DFT results

formula	space group	theory	theoretical E_g [eV]	measured
NSe2Br3	Fmm2, orthorhombic	DFT-HSE06	1.57	-
Tl2Hg3Se4	C2/c	DFT-HSE06	1.77	optical gap 1.57 eV (at an unstated temperature)
lithium tungsten oxide (Li2WO4)	I-42d, tetragonal	DFT-HSE06	6.53	Li2WO4 (R-3): optical gap 3.5 eV (indirect-transition Tauc fit, Kubelka-Munk Tauc plot)
GaCuK2Cl6	Fm-3m, cubic	DFT-HSE06	1.12	-